DFT results

CsRbAsBr5 (Imm2) / SCAN+rVV10 / volume 36.9 Å³ per atom
theta-Al$_{2}$O$_{3}$ (C2/m) / PET-OMat-S (machine-learned potential) / volume 9.6 Å³ per atom [experiment: volume 9.37 Å³/atom (diffraction)]
YScCu$_{2}$ (Fm-3m) / vdW-DF3-opt2 / volume 18.5 Å³ per atom
TaNb3Pd8 (C2/m) / PET-MAD-S 1.6 (machine-learned potential) / volume 15.6 Å³ per atom